{"compound": "Pt2MoSe4Te2", "space_group": "C2/m, no. 12", "method": "rVV10+SOC", "net magnetic moment μ [μ_B/atom]": 0.26}
{"compound": "NiYSi", "space_group": "P-6m2, no. 187", "system": "with the lattice vectors of YAuSi", "method": "r2SCAN meta-GGA", "remark": "doubtful: it relaxed to a cell whose proportions differ from the given one's by over 8%", "net magnetic moment μ [μ_B/atom]": 0.00}
{"compound": "Al2AgCuCo4", "space_group": "Cmmm, no. 65", "system": "+3% (001) biaxial strain", "method": "mBEEF", "net magnetic moment μ [μ_B/atom]": 0.76}
{"compound": "GaMn5", "space_group": "Cmmm, no. 65", "method": "optB88-vdW", "net magnetic moment μ [μ_B/atom]": 0.57}
{"compound": "Cu2SiO4", "space_group": "I-42d, no. 122", "system": "-0.8% (001) biaxial strain", "method": "r²SCAN+D4", "net magnetic moment μ [μ_B/atom]": 0.29}
{"compound": "cubic perovskite SrFeO3", "space_group": "Pm-3m", "method": "DFT-LDA", "net magnetic moment μ [μ_B/atom]": 0.63, "experiment": "saturation moment per atom = 0.7 μB (in a saturating field, 4 K, pulsed-field magnetization along [111])"}
{"compound": "L12 Pt3Fe", "method": "r2SCAN meta-GGA", "remark": "not the ground state", "net magnetic moment μ [μ_B/atom]": 1.19, "experiment": "Pt3Fe (disordered fcc, Fm-3m): saturation moment per atom = 1 μB (disordered by cold working, low temperature)"}
{"compound": "L21 AlCo2Mn", "system": "-0.8% (001) biaxial strain", "method": "r2SCAN meta-GGA", "net magnetic moment μ [μ_B/atom]": 1.03, "experiment": "unstrained AlCo2Mn (Fm-3m): saturation moment per atom = 1.018 μB"}